EuMgPd (Pnma): theory against experiment

Volume
- calculated, r²SCAN: 23.41 Å³/atom
- calculated, r²SCAN+rVV10: 23 Å³/atom
- calculated, BEEF-vdW: 24.59 Å³/atom
- calculated, GGA-PBE: 23.71 Å³/atom
- experiment: 23.96 Å³/atom (diffraction)